1. Na2Te (Fm-3m): r2SCAN enthalpy of formation -1.13 eV per atom; vs lab value: formation enthalpy = -349.4 kJ/mol (298 K)
2. szomolnokite (FeSO4·H2O) (C2/c): a test of r2SCAN+U's magnetic order (no splitting calculated) average altermagnetic spin splitting (HSE06) 0.000 eV
3. AgC4NaSr (R3m): HSE06 with spin-orbit coupling difference between the direct and fundamental band gaps (HSE06+SOC) 0.15 eV, HSE06 energy gap without minus with spin-orbit interaction 0.02 eV
4. EuHF (Pnma): r2SCAN magnetic moment per atom 2.33 μB/atom
5. B1 BrLi, no spin: r2SCAN mean atomic volume 20.6 Å3/atom; vs lab value: BrLi (Fm-3m): volume = 20.81 Å³/atom (diffraction)
6. B2O6PbSn (R-3): r2SCAN density ρ 6.08 g/cm^3, E_hull (compound itself excluded from the hull) -2 meV/atom, atomization energy per atom 5.70 eV per atom
7. AgCl3Fe (Cc): r2SCAN+rVV10 maximum atomic magnetic moment μ_max 3.47 μB, saturation magnetization 0.00 T, energy gain of the FM state over the most stable alternative spin configuration -61 meV per magnetic atom
8. LiPZn (F-43m): r2SCAN incompressibility 70 GPa